Computed values

- GdPt2Si2 [P4/nmm]: PBE+U lattice constant a 4.235 Å, lattice constant c 9.839 Å [lab value: a = 4.183, c = 9.813 Å (diffraction)]
- TaNbAsP [Imm2]: r²SCAN lattice constant a 3.364 Å, lattice constant b 3.414 Å, lattice constant c 11.59 Å, density 9.476 g/cm³, mean distance to the nearest neighbour 2.557 Å, shortest distance from Ta to its first shell of neighbours 2.561 Å
- Cs2Li3CrO4 [#72]: PBE+U lattice constant a 5.090 Å, lattice constant b 10.44 Å, lattice constant c 11.84 Å
- PtNi3Si4 [#4]: GGA-PBE lattice constant a 5.327 Å, lattice constant b 5.766 Å, lattice constant c 6.802 Å, density 7.686 g/cm³, mean distance to the nearest neighbour 2.322 Å, β of the conventional cell 90.22 °
- Zr2CoAg [Amm2], -1% biaxial strain in the (010) plane: GGA-PBE lattice constant a 4.199 Å, lattice constant b 3.374 Å, lattice constant c 10.44 Å, density 7.838 g/cm³, mean distance to the nearest neighbour 2.639 Å, shortest distance from Ag to its first shell of neighbours 2.776 Å
- Cd7S5Se2 [#160]: GGA-PBE lattice constant a 4.250 Å, lattice constant c 72.94 Å, density 4.826 g/cm³, mean distance to the nearest neighbour 2.589 Å, shortest distance from Cd to its first shell of neighbours 2.566 Å, longest distance from Cd to its first shell of neighbours 2.683 Å
- W3S5Se, two-dimensional crystal, +1.5% uniaxial strain along a shortest lattice vector: r²SCAN lattice constant a 3.253 Å, lattice constant b 16.58 Å, mean distance to the nearest neighbour 2.418 Å, height between the outermost atoms 3.284 Å, shortest distance from S to its first shell of neighbours 2.399 Å, longest distance from S to its first shell of neighbours 2.424 Å
- FeTaTe4 [#10]: rev-vdW-DF2 lattice constant a 6.216 Å, lattice constant b 3.680 Å, lattice constant c 6.740 Å, density 8.047 g/cm³, mean distance to the nearest neighbour 2.648 Å, β of the conventional cell 90.54 ° [lab value: FeTaTe4 (α, C2/m): density = 8.358 g/cm³ (single crystal, 295 K, single-crystal X-ray diffraction)]
- beta-disodium disulfide, -1.5% biaxial strain in the (11-20) plane: GGA-PBEsol lattice constant a 4.417 Å, lattice constant c 9.886 Å, density 2.162 g/cm³, mean distance to the nearest neighbour 2.498 Å, shortest distance from S to its first shell of neighbours 2.156 Å, longest distance from S to its first shell of neighbours 2.156 Å [lab value: unstrained NaS (β, Li2O2 type, P63/mmc): a = 4.494, c = 10.228 Å (X-ray diffraction), density = 2.05 g/cm³]
- V2SeS [Pmmn], +1.6% biaxial strain in the (010) plane: GGA-PBEsol lattice constant a 3.260 Å, lattice constant b 6.064 Å, lattice constant c 5.815 Å, density 6.152 g/cm³, mean distance to the nearest neighbour 2.351 Å, shortest distance from S to its first shell of neighbours 2.283 Å
- Bi4NO4Br [C2/m], -3% uniaxial strain along [010]: GGA-PBEsol lattice constant a 11.92 Å, lattice constant b 3.488 Å, lattice constant c 8.635 Å, density 9.334 g/cm³, mean distance to the nearest neighbour 2.299 Å, shortest distance from O to its first shell of neighbours 2.176 Å
- B2 ruthenium monoaluminide [#221]: r²SCAN lattice constant a 2.983 Å, density 8.012 g/cm³, mean distance to the nearest neighbour 2.583 Å, shortest distance from Al to its first shell of neighbours 2.583 Å, longest distance from Al to its first shell of neighbours 2.583 Å [lab value: a = 2.992 Å (diffraction), density = 7.95 g/cm³ (B2)]
- ZrMn4Si2 [P42/mnm]: GGA-PBE lattice constant a 6.851 Å, lattice constant c 3.835 Å
- RuCuAl [#156], at 9 GPa: r²SCAN lattice constant a 2.693 Å, lattice constant c 6.080 Å, density 8.335 g/cm³, mean distance to the nearest neighbour 2.518 Å, mean distance from the Ru site to its 12 nearest neighbours 2.634 Å
- Ca3H2I4 [I4/mmm], at 6 GPa: r²SCAN lattice constant a 8.352 Å, lattice constant c 7.929 Å, density 3.782 g/cm³, mean distance to the nearest neighbour 2.529 Å, shortest distance from I to its first shell of neighbours 2.954 Å, longest distance from I to its first shell of neighbours 3.019 Å
- Sr2SbVO6 [#6], -1% uniaxial strain along [100]: GGA-PBE lattice constant a 3.844 Å, lattice constant b 6.177 Å, lattice constant c 7.109 Å, density 4.530 g/cm³, mean distance to the nearest neighbour 1.996 Å, shortest distance from Sr to its first shell of neighbours 2.528 Å
- LaCrTeO6 [#163]: r²SCAN lattice constant a 5.169 Å, lattice constant c 10.41 Å, density 5.716 g/cm³, mean distance to the nearest neighbour 1.993 Å
- Tb3Co6Sn5 [#71]: GGA-PBE lattice constant a 4.304 Å, lattice constant b 9.718 Å, lattice constant c 12.39 Å
- Hf2N2O [#15], -1% biaxial strain in the (001) plane: r²SCAN lattice constant a 9.417 Å, lattice constant b 5.330 Å, lattice constant c 5.740 Å, density 10.89 g/cm³, mean distance to the nearest neighbour 2.066 Å, shortest distance from O to its first shell of neighbours 2.114 Å
- Cu2CoSnSe4 (copper cobalt tin selenide) [#5], +2% biaxial strain in the (001) plane: GGA-PBE lattice constant a 8.217 Å, lattice constant b 11.64 Å, lattice constant c 5.697 Å, density 5.430 g/cm³, mean distance to the nearest neighbour 2.447 Å, shortest distance from Sn to its first shell of neighbours 2.646 Å [lab value: unstrained Cu2CoSnSe4 (tetragonal, I-42m): density = 5.6699 g/cm³ (X-ray density)]
- IrCoGeSi [P21], +0.75% uniaxial strain along [100]: GGA-PBE lattice constant a 4.673 Å, lattice constant b 4.768 Å, lattice constant c 4.780 Å, density 10.97 g/cm³, mean distance to the nearest neighbour 2.343 Å, shortest distance from Ge to its first shell of neighbours 2.369 Å
- LuNbP2I2 [#6], +4.5% biaxial strain in the (100) plane: PBE+D3(BJ) lattice constant a 6.068 Å, lattice constant b 3.981 Å, lattice constant c 7.000 Å, density 5.731 g/cm³, mean distance to the nearest neighbour 2.645 Å, shortest distance from I to its first shell of neighbours 3.015 Å
- B2NP [R3m], -2.4% biaxial strain in the (0001) plane: LDA lattice constant a 2.807 Å, lattice constant c 14.45 Å, density 3.367 g/cm³, mean distance to the nearest neighbour 1.656 Å, shortest distance from B to its first shell of neighbours 1.561 Å, longest distance from B to its first shell of neighbours 1.959 Å
- InGaSe2, two-dimensional crystal: LDA lattice constant a 3.819 Å, mean distance to the nearest neighbour 2.527 Å, height between the outermost atoms 5.043 Å